Computed values

Task: estimate the DFT (r2SCAN) result for Tc₃P in Pnma, no. 62.
Answer: formation energy -0.30 eV/atom

Task: estimate the hybrid DFT (HSE06) result for NiF₂ in R-3m, no. 166.
Answer: calculated band gap 6.13 eV
Experimentally, NiF2 (P42/mnm) has a band gap of 9.0 eV.

Q: What does r²SCAN+D4 give for C12N8S2 in C2/m?
A: The lattice energy is 171.6 kJ/mol and the lattice energy without the dispersion term is 94.2 kJ/mol.

Task: estimate the hybrid DFT (HSE06) result for Lu₂AuO₂I₃ in P-1, no. 2.
Answer: calculated least direct gap 3.39 eV

Task: estimate the DFT (r2SCAN) result for BaAg₂Sn₂ in I4/mmm, no. 139.
Answer: magnetic moment 0.00 μB/atom

Task: estimate the r²SCAN0 result for ilmenite-type MgGeO₃.
Answer: magnetic moment 0.00 μB/atom

Task: estimate the hybrid DFT (HSE06) result for half-Heusler ScAuSn in F-43m.
Answer: calculated least direct gap 1.68 eV

Q: What does DFT (r2SCAN) give for Na₂CrN₂ in Ibam, no. 72?
A: The formation energy is -0.47 eV/atom.

Task: estimate the DFT (r2SCAN) result for MnGaAs2 in I-42d.
Answer: magnetic moment 1.00 μB/atom

Task: estimate the r²SCAN+U+rVV10 result for BaVHO₂ in Cmcm, no. 63.
Answer: magnetic moment 0.00 μB/atom

Q: What does DFT (r2SCAN) give for Th₂SbTe in Fm-3m, no. 225?
A: The magnetic moment is 0.00 μB/atom.

Q: What does DFT-PBE give for USb in R-3m, no. 166?
A: The volume is 29.6 Å³/atom.
When USb (Fm-3m) is measured, the volume is 29.45 Å³/atom (diffraction).

Task: estimate the hybrid DFT (HSE06) result for Cs2RbGdCl6 in Fm-3m.
Answer: calculated least direct gap 6.29 eV

Q: What does hybrid DFT (HSE06) give for K2PtCl3F in Amm2?
A: The calculated least direct gap is 3.43 eV.

Q: What does rev-vdW-DF2 give for K₂SnGeF₆ in R3, no. 146?
A: The volume is 19.2 Å³/atom.

Q: What does DFT (r2SCAN) give for Mo₃P₄ in P-6m2, no. 187?
A: The formation energy is -0.63 eV/atom.

Task: estimate the DFT (r2SCAN) result for AuVO₄ in C2/c, no. 15.
Answer: magnetic moment 0.00 μB/atom

Q: What does PBEsol+DMFT at 600 K, paramagnetic give for Sr2Fe2O5 in C2/c (double counting: following, kelvin: 600)?
A: The paramagnet's gap by DMFT is 2.3 eV, the paramagnet's largest lasting local moment along one axis by DMFT is 4.6 μB and the largest instantaneous local moment along one axis by DMFT is 4.65 μB.
In the lab, Sr2Fe2O5 (Ima2) shows a band gap of 2.0 eV (film, optical transmission edge).

Task: estimate the DFT-PBE result for ErB3O6 in R3.
Answer: formation energy -2.65 eV/atom

Q: What does hybrid DFT (HSE06) give for Hg₃SeS₃ in P1, no. 1?
A: The calculated band gap is 1.50 eV.

Q: What does DFT (r2SCAN) give for K2Si2O5 in Cccm?
A: The volume is 16.6 Å³/atom.
As measured, K2Si2O5 (Cc) has a volume of 15.15 Å³/atom (150 K, diffraction).

Q: What does DFT (r2SCAN) give for GdZn in Pm-3m, no. 221?
A: The bulk modulus is 62 GPa.

Task: estimate the r²SCAN+U fit to orders, Monte Carlo result for PrMoO₃ in Pnma, no. 62 (transition: Néel).
Answer: Néel temperature by the fit to orders 227 K

Q: What does hybrid DFT (HSE06) give for Ba₂ZrO₃F₂ in P4/nmm, no. 129?
A: The calculated band gap is 4.81 eV.